- tetragonal LaVO4: HSE06 unit-cell edge length a 7.461 angstrom, lattice parameter c 6.517 angstrom, ρ 4.648 g/cc, average nearest-neighbor distance 1.832 angstrom, minimum first-shell distance around La 2.477 angstrom, largest La–ligand distance in the first coordination shell 2.542 angstrom [observed: a = 7.458, c = 6.542 Å (X-ray diffraction)]